r²SCAN predicts that TiAgCu4 (F-43m) has an a of 6.810 Å.
HSE predicts that Bi4Si3O12 (I-43d) has an a of 10.36 Å. When Bi4Si3O12 (I-43d) is measured, a = 10.3 Å (eulytite, neutron diffraction).
r2SCAN+D3(BJ) gives TiSnSSe3 (Cm) an a of 13.79 Å, a lattice parameter b of 3.625 Å, a cell parameter along the c axis of 12.94 Å, a crystal density of 5.082 g/cm^3, an average nearest-neighbor distance of 2.551 Å and a β (conventional cell) of 118.3 deg.
r²SCAN gives Cu2Sb-type manganese aluminum germanide an a of 3.859 Å and a cell parameter along the c axis of 5.984 Å. When it is measured, a = 3.914, c = 5.933 Å (Cu2Sb type).
r²SCAN predicts that Tl substituting for Hg in Cd3Hg2S3Se2 (C2) (1 in 6) has an a of 13.46 Å, a lattice parameter b of 6.021 Å, a cell parameter along the c axis of 9.539 Å, a mean distance between the dopant and its 4 nearest neighbours of 2.756 Å and a ΔV/V (per-atom volumes) of 1.490 %.
r2SCAN+D3(BJ) predicts that VSn2Se6 (P-31m) has an a of 6.537 Å, a cell parameter along the c axis of 5.929 Å, a crystal density of 5.769 g/cm^3, an average nearest-neighbor distance of 2.553 Å and an avg. interlayer spacing of 5.929 Å.
r²SCAN gives BiAlO$_3$ (No. 62) an a of 5.380 Å, a lattice parameter b of 7.547 Å, a cell parameter along the c axis of 5.329 Å, a crystal density of 8.716 g/cm^3, an average nearest-neighbor distance of 2.012 Å and a minimum interatomic distance of 1.917 Å. When BiAlO3 (perovskite, R3c) is measured, the density is 8.201 g/cm³ (from unit-cell volume).
HSE gives a Mo-for-Al substitution in gahnite (zinc aluminate) (1 in 8) an a of 8.170 Å, a mean distance between the dopant and its 6 nearest neighbours of 2.085 Å and a ΔV/V (per-atom volumes) of 3.325 %.
GGA-PBEsol predicts that L12 Fe$_3$Pd has an a of 3.667 Å, a crystal density of 9.229 g/cm^3, an average nearest-neighbor distance of 2.593 Å and an average distance from Pd to its 12 nearest neighbors of 2.593 Å. As measured, it has a = 3.818 Å (diffraction).
r²SCAN predicts that PtCu$_3$ (No. 194) has an a of 5.220 Å and a cell parameter along the c axis of 4.238 Å.
r2SCAN+rVV10 gives MnPdTe2 (R3m) an a of 4.120 Å and a cell parameter along the c axis of 20.91 Å.
r²SCAN gives Se substituting for Sb in Al6PAs4Sb (Pm) (1 in 4) an a of 6.993 Å, a lattice parameter b of 4.023 Å, a cell parameter along the c axis of 9.880 Å, a mean distance between the dopant and its 4 nearest neighbours of 2.540 Å and a ΔV/V (per-atom volumes) of -1.314 %.
r²SCAN gives a Na-for-Pb substitution in rock salt lead(II) selenide (No. 225) (12.5% Na) an a of 6.116 Å, a mean distance between the dopant and its 6 nearest neighbours of 3.034 Å and a ΔV/V (per-atom volumes) of -2.964 %.
r²SCAN predicts that Pb substituting for P (site 4 of 4) in SrP3 (C2/m) (1 in 24) has an a of 11.70 Å, a lattice parameter b of 7.461 Å, a cell parameter along the c axis of 8.676 Å, a mean distance between the dopant and its 2 nearest neighbours of 2.644 Å and a ΔV/V (per-atom volumes) of 2.346 %.
r²SCAN predicts that an In-for-Ga substitution (3-fold site) in Sr$_6$Ga$_5$N (No. 167) (1 in 10) has an a of 7.575 Å, a cell parameter along the c axis of 40.59 Å, a mean distance between the dopant and its 3 nearest neighbours of 2.862 Å and a ΔV/V (per-atom volumes) of 1.511 %.
r2SCAN+rVV10 predicts that a S-for-I substitution (site 3 of 6) in rhenium(III) iodide (ReI$_3$) (No. 11) (1 in 18) has an a of 8.739 Å, a lattice parameter b of 11.32 Å, a cell parameter along the c axis of 9.143 Å, an average distance from the impurity site to its closest neighbour of 2.128 Å and a ΔV/V (per-atom volumes) of -3.510 %.
r²SCAN gives Ni substituting for Cu in CaCuO2 (P4/mmm) (1 in 8) an a of 3.824 Å, a cell parameter along the c axis of 3.169 Å, a mean distance between the dopant and its 4 nearest neighbours of 1.885 Å and a ΔV/V (per-atom volumes) of -0.302 %.
r²SCAN gives a Ge-for-Sb substitution in Ba$_2$Au$_4$Ga$_3$Sb (No. 115) (1 in 4) an a of 4.773 Å, a cell parameter along the c axis of 10.37 Å, a mean distance between the dopant and its 4 nearest neighbours of 2.654 Å and a ΔV/V (per-atom volumes) of -1.104 %.
r²SCAN gives PdGa$_5$ (No. 140) an a of 6.433 Å and a cell parameter along the c axis of 9.929 Å. Measurements on it find a = 6.435, c = 9.987 Å (powder XRD).
r²SCAN gives a Li-for-Ag substitution in CsCl-type AgCd (12.5% Li) an a of 3.343 Å, a mean distance between the dopant and its 8 nearest neighbours of 2.876 Å and a ΔV/V (per-atom volumes) of -0.797 %.
r²SCAN predicts that Ni substituting for Ti in Ti3Al (P63/mmc) (1 in 18) has an a of 5.729 Å, a cell parameter along the c axis of 4.586 Å, a mean distance between the dopant and its 12 nearest neighbours of 2.806 Å and a ΔV/V (per-atom volumes) of -1.805 %.
r²SCAN gives a Cd-for-Cu substitution in LaCuS$_2$ (No. 14) (12.5% Cd) an a of 6.602 Å, a lattice parameter b of 7.396 Å, a cell parameter along the c axis of 7.166 Å, a mean distance between the dopant and its 5 nearest neighbours of 2.690 Å and a ΔV/V (per-atom volumes) of 4.295 %.
r²SCAN predicts that BaAgGa$_3$ (No. 107) has an a of 4.537 Å, a cell parameter along the c axis of 11.17 Å, a crystal density of 6.560 g/cm^3, an average nearest-neighbor distance of 2.838 Å and a minimum interatomic distance of 2.677 Å.
r2SCAN+D3(BJ) gives Ta$_2$Pt$_3$S$_2$Se$_8$ (No. 2) an a of 3.583 Å, a lattice parameter b of 8.366 Å and a cell parameter along the c axis of 11.26 Å.